DFT results

| crystal | symmetry | functional | result | experiment |
|---|---|---|---|---|
| MnMo2O7 | P63/m | r2SCAN+U | cell volume per atom 19.6 Å³ per atom | - |
| Zr4Ru4Rh3As6 | I4/mmm | DFT (PBE) | ΔEf -0.72 eV per atom | - |
| MoRhSi | Pnma | DFT (r2SCAN) | cell volume per atom 13.9 Å³ per atom | - |
| Ba2P2S6 | R-3m | r2SCAN+rVV10 | calculated band gap Eg 2.46 eV | Ba2P2S6 (P21/c): band gap = 4.3 eV (powder, 295 K, UV-vis diffuse reflectance) |